Computed values

Q: What does DFT-r2SCAN give for AcCuO3 (#221)?
A: The energy release (−ΔE) on reactive uptake of O2 is 0.00 eV per molecule and the relative mass taken up as O2 in the first step is 0.0 %.

Q: What does DFT-r2SCAN give for CoGa6O (#2)?
A: The density is 6.38 g/cc, the decomposition energy (negative if stable) is 73 meV per atom, the cohesive energy is 3.54 eV atom⁻¹ and the density of states at the Fermi level is 0.21 per eV per atom.

Q: What does r2SCAN+rVV10 give for Ba2Zn11Mn2As2Te6Se6 (#17)?
A: The shear elastic modulus is 27 GPa and the Young's modulus is 70 GPa.

Task: estimate the DFT-r2SCAN result for Y2MoN4 (#70).
Answer: V/N 14.8 Å³ per atom

Task: estimate the DFT-r2SCAN result for ZrRuO4 (#109).
Answer: V/N 11.8 Å³ per atom

Q: What does DFT-r2SCAN give for GaSi3 (P-3)?
A: The density is 3.12 g/cc, the decomposition energy (negative if stable) is 31 meV per atom, the cohesive energy is 4.18 eV atom⁻¹ and the density of states at the Fermi level is 0.06 per eV per atom.

Task: estimate the PBEsol+DMFT at 600 K with a fixed double counting result for CaMo6S8 (#148).
Answer: DMFT magnetic-ion character of the band-edge states (lesser of the two edge values, 0 if there is no gap or a broad band defines it) 0.00 %

Task: estimate the DFT-r2SCAN result for MgFeAg2 (#51).
Answer: density 7.57 g/cc, decomposition energy (negative if stable) 71 meV per atom, cohesive energy 3.08 eV atom⁻¹ and density of states at the Fermi level 0.42 per eV per atom

Q: What does r2SCAN+U+rVV10 give for ZrSnGeO6 (#150)?
A: The calculated bandgap energy is 4.34 eV.

Q: What does DFT-r2SCAN give for AgPtAuO2 (#164)?
A: The V/N is 14.5 Å³ per atom.

Task: estimate the DFT-r2SCAN result for Mg3GeO5 (#166).
Answer: calculated min. direct gap 4.42 eV

Task: estimate the r2SCAN+rVV10 result for Zr2PtSb4 (I4/mmm).
Answer: V/N 21.6 Å³ per atom

Q: What does the Wannier-Mott model (on r2SCAN's masses and permittivity) give for Be15SiB2C6 (#115) (remark: by the Wannier-Mott model)?
A: The calculated exciton binding energy included in the optical gap is 0.04 eV.

Q: What does DFT-r2SCAN give for V2CrH6 (#71) (NM calculation)?
A: The density is 4.97 g/cc, the cohesive energy is 3.09 eV atom⁻¹ and the density of states at the Fermi level is 0.565 per eV per atom.

Task: estimate the r2SCAN+U+rVV10 result for BiV3O6 (#33).
Answer: total magnetic moment per atom 0.00 μB per atom

Task: estimate the DFT-PBEsol result for Ti4Mo (I4/m).
Answer: bulk elastic modulus 128 GPa

Q: What does r2SCAN+rVV10 give for PNO5 (#9)?
A: The ΔEf is -1.14 eV atom⁻¹.

When ScF3 (Pm-3m) is measured, the bulk modulus is 61 GPa (290 K, neutron powder diffraction).
Q: What does DFT-r2SCAN give for ReO3-type scandium trifluoride?
A: The bulk elastic modulus is 99 GPa.

Q: What does DFT-r2SCAN give for YCoSn (#129)?
A: The highest magnetic moment on any atom is 1.61 Bohr magnetons, the magnetization is 0.00 T, the Fermi-level spin polarization magnitude is 0.00 % and the magnetic energy difference ΔE = E_other − EFM (lowest-energy other order) is -33 meV per magnetic atom.

Q: What does HSEsol give for Ba2Sb2Te5 (#14) (NM calculation)?
A: The calculated min. direct gap is 1.23 eV and the density is 6.05 g/cc.

Q: What does r2SCAN+rVV10 give for NbCo2 (I4/mmm)?
A: The density of states at the Fermi level is 0.569 per eV per atom.

Q: What does DFT-HSE06 give for NaMo3Se3 (#176)?
A: The calculated min. direct gap is 0.47 eV.

Q: What does r2SCAN+rVV10 give for VNi3P3 (#59)?
A: The total magnetic moment per atom is 0.00 μB per atom.

Q: What does DFT-r2SCAN give for CaTi5Ag (#11)?
A: The highest magnetic moment on any atom is 0.95 Bohr magnetons, the magnetization is 0.00 T and the Fermi-level spin polarization magnitude is 0.00 %.

Task: estimate the DFT-PBEsol result for Ti6NbGa (Amm2).
Answer: bulk elastic modulus 125 GPa

Q: What does r2SCAN+rVV10 give for ScAlSiO5 (#14)?
A: The density is 3.33 g/cc, the decomposition energy (negative if stable) is 30 meV per atom and the cohesive energy is 6.80 eV atom⁻¹.

Task: estimate the HSE06 fit to orders result for BaCoRuO5 (#131) (transition: Néel).
Answer: Néel temperature in the mean-field approximation from a fit to HSE06 energies of magnetic configurations 1035 K, Curie–Weiss temperature ΘCW from a spin-model fit to HSE06 energies of magnetic orders -882 K, magnon band width W_mag (HSE06 fit to spin configurations) 194 meV and HSE06 magnon velocity vm by the energy-mapping method 40.1 km/s

Q: What does DFT-HSE06 give for MgSc2ZrO6 (#146)?
A: The calculated min. direct gap is 6.30 eV.

Q: What does DFT-r2SCAN give for NaLiCuOF2 (P-1)?
A: The ΔEf is -2.25 eV atom⁻¹.

Task: estimate the r2SCAN+rVV10 result for the (11-20) surface plane of BiCuSe2 (#156).
Answer: surface energy per unit area 0.48 J/m2

Task: estimate the DFT-r2SCAN result for Ho4Ga2AlSi2 (#63).
Answer: ΔEf -0.77 eV atom⁻¹

When Al2SiO5 (sillimanite, Pnma) is measured, the formation enthalpy is -2584 kJ/mol (298 K).
Q: What does DFT-r2SCAN give for Al2SiO5 (#136)?
A: The ΔEf is -2.98 eV atom⁻¹.